Computed values

* SnZrHfTe6 (space group No. 156): r2SCAN+rVV10 (remark: without LO-TO splitting) highest zone-center phonon frequency 216 cm⁻¹
* WSnSrO6 (space group No. 149): PET-OMat-S (machine-learned potential) (remark: without LO-TO splitting) highest zone-center phonon frequency 744 cm⁻¹
* Ga4Zr3Hf (space group No. 8): DFT-PBEsol (remark: without LO-TO splitting) highest zone-center phonon frequency 258 cm⁻¹
* Ce2N2Se (space group No. 164), -2% (0001) biaxial strain: DFT-r2SCAN (remark: without LO-TO splitting) highest zone-center phonon frequency 450 cm⁻¹
* MoSbBi (space group No. 139): r2SCAN+D3(BJ) (remark: without LO-TO splitting) highest zone-center phonon frequency 251 cm⁻¹
* TiAg2BeO4 (space group No. 121): DFT-r2SCAN (remark: without LO-TO splitting) highest zone-center phonon frequency 733 cm⁻¹
* CdGeP2 (space group No. 122), in the CdGeAs2 lattice: DFT (LDA) (remark: without LO-TO splitting) highest zone-center phonon frequency 319 cm⁻¹
* hcp Ti, +1% strain applied along the [11-20] axis: DFT-r2SCAN (remark: without LO-TO splitting) highest zone-center phonon frequency 171 cm⁻¹
* PdHgF6 (space group R-3), on the lattice of NiHgF6: DFT-PBEsol (remark: without LO-TO splitting) highest zone-center phonon frequency 583 cm⁻¹
* ZnAgMg2Ba (space group No. 107): DFT-PBEsol (remark: without LO-TO splitting) highest zone-center phonon frequency 223 cm⁻¹
* rhombohedral Sb, -1% (11-20) biaxial strain: DFT-PBEsol (remark: without LO-TO splitting) highest zone-center phonon frequency 138 cm⁻¹ [experiment: unstrained Sb (R-3m): highest zone-centre phonon 155.8 cm⁻¹ (single crystal, 7 K, femtosecond pump-probe reflectivity)]
* InAl3SbAs3 (space group P3m1), +3% biaxial strain in the (10-10) plane, other dimensions held: DFT-PBEsol (remark: without LO-TO splitting) highest zone-center phonon frequency 335 cm⁻¹
* SrLiP (space group No. 187): SG4 (remark: without LO-TO splitting) highest zone-center phonon frequency 440 cm⁻¹
* PdPt3 (space group No. 139), +3% biaxial (001) strain at constant perpendicular cell length: DFT-PBEsol (remark: without LO-TO splitting) highest zone-center phonon frequency 180 cm⁻¹
* Pb5SSeTe3 (space group No. 160): DFT-PBEsol (remark: without LO-TO splitting) highest zone-center phonon frequency 187 cm⁻¹
* Pd3CdMgSi (space group No. 160), +1.6% strain applied along the [1-100] axis: DFT-PBEsol (remark: without LO-TO splitting) highest zone-center phonon frequency 364 cm⁻¹
* Sn2Pb3SeTe4 (space group No. 107), under 3 GPa: PET-OMat-S (machine-learned potential) (remark: without LO-TO splitting) highest zone-center phonon frequency 127 cm⁻¹
* L21 AlCu2Ti: PET-OMat-S (machine-learned potential) (remark: without LO-TO splitting) highest zone-center phonon frequency 282 cm⁻¹
* BClBrI (space group No. 11): rVV10 (remark: without LO-TO splitting) highest zone-center phonon frequency 836 cm⁻¹
* PrOF (space group No. 129): DFT-r2SCAN (remark: without LO-TO splitting) highest zone-center phonon frequency 494 cm⁻¹
* HgNO2 (space group No. 14), under 1.5 GPa: r2SCAN+D3(BJ) (remark: without LO-TO splitting) highest zone-center phonon frequency 1416 cm⁻¹
* CuAl5 (space group I4/mcm): PET-MAD-S 1.6 (machine-learned potential) (remark: without LO-TO splitting) highest zone-center phonon frequency 383 cm⁻¹
* AlIr2Sr2Si (space group No. 99), -3% (001) biaxial strain: DFT-PBEsol (remark: without LO-TO splitting) highest zone-center phonon frequency 386 cm⁻¹
* NaNCO (space group No. 148): DFT-r2SCAN (remark: without LO-TO splitting) highest zone-center phonon frequency 2178 cm⁻¹